Simulation summary

Crystal  Symmetry  System  Theory  Theoretical band gap [eV]  expt.
CsHg₄As₃  P4/mmm, #123  on the lattice of CsCd4As3  PBE  0.00  -
ordered Cd₀.₅Zn₀.₅Te  P3m1, #156  -  GLLB-SC  1.32  -
RbBr  Pm3̄m, #221  +2% biaxial strain in the (001) plane  HSE06@PBE  5.41  unstrained RbBr (Fm-3m): band gap 7.7 eV (single crystal)
ordered Ta₀.₅Nb₀.₅Te₄  P422, #89  -  rSCAN  0.00  -
Li8PbO6  R-3  -2% biaxial strain in the (11-20) plane  HSE06@PBE  4.17  -
ordered Mg₀.₂₅Zn₀.₂₅Cd₀.₅O  Cmc2₁, #36  -1.2% biaxial strain in the (010) plane  PBEsol  0.54  -
BaSnO3  Pm-3m  on the lattice of BaFeO3  HSE06  4.63  unstrained BaSnO3 (cubic perovskite, Pm-3m): band gap 3.0 eV (indirect, approximate)
ordered Cd₀.₂₅Zn₀.₇₅S₀.₅Te₀.₅  Cmm2, #35  +1% uniaxial strain along [001]  PBE0@PBE  2.19  -
SrHfCu₈Ge₂  Cmmm, #65  -  PBEsol  0.00  -
InBiGaAlSb4  Aem2  -  HSEsol  0.00  -
CsCl-type ZrCo  -  -  PBE  0.00  -
anatase TiO₂  I4₁/amd, #141  +0.8% biaxial strain in the (100) plane  r2SCAN  2.55  unstrained TiO2 (anatase, I41/amd): band gap 3.2 eV (bulk value)
BAlN₂  P3m1, #156  -  PBEsol  4.02  -
ordered CdSe₀.₅Te₀.₅  P4̄m2, #115  -  HSE06@PBE  1.22  -
CsLaCl₄  R3̄m, #166  -  HSE06  6.08  -
B2 CoFe  Pm3̄m, #221  -2.4% biaxial strain in the (001) plane  r2SCAN  0.00  unstrained CoFe (phase not stated): band gap 0 eV (metallic, no gap)
In3Al2NP4  Cm  on the lattice of Ga3Al2NP4  LDA  0.00  -
ordered ZnIn₀.₅Al₁.₅O₄  Cm, #8  -4.5% biaxial strain in the (100) plane, other dimensions held  PBE  2.38  -
rock-salt InAs  -  -  PBEsol+D3(BJ)+SOC  0.00  InAs (phase not stated): band gap 0.36 eV (direct, approximate value)
CaSO4  F-43m  -  HSE06  6.57  -
ordered YSc₀.₅In₀.₅N₂  P2/m, #10  -1.6% biaxial strain in the (001) plane  PBE  0.75  -
ordered Al₀.₇₅Ga₀.₂₅N  Pm3̄m, #221  at 16 GPa  GW (G0W0@PBE)  3.89  Al0.75Ga0.25N (alloy, wurtzite, P63mc): band gap 5.25 eV (film, 300 K, deep-UV photoluminescence)
SnGe3O8  Cmmm  -  PBE0@PBE  3.31  -
CdGaS₂Cl  P2/m, #10  -  optB88-vdW  0.62  -
ZrTiO4  Cmmm  +3.6% biaxial strain in the (001) plane, other dimensions held  vdW-DF-cx  2.07  unstrained ZrTiO4 (alloy, Pbcn): band gap 3.65 eV (diffuse reflectance at room temperature)
zinc-blende HgSe  F-43m  -2.4% biaxial strain in the (111) plane  r2SCANh  0.00  unstrained HgSe (F-43m): band gap 0.0 eV (zero-gap material)
ordered In₀.₅Al₀.₅Sb  R3m, #160  at 8 GPa  GW (G0W0@PBEsol)  1.19  -
GaAl₂PAs₂  P3m1, #156  +2.25% biaxial strain in the (0001) plane  GW (G0W0@PBE)  1.33  -
Hf2CSi  R-3m  +2% biaxial strain in the (0001) plane  PBE  0.00  -
Li₃In  Fm3̄m, #225  on the lattice of Li3Hg  PBE+D3(BJ)  0.00  -
zinc-blende CdTe  F-43m  -  PBEsol  0.62  band gap 1.49 eV (zincblende, 298 K, direct)
ordered PtGe₀.₅Si₀.₅  Pmc2₁, #26  -1.2% uniaxial strain along [001]  PBE  0.00  -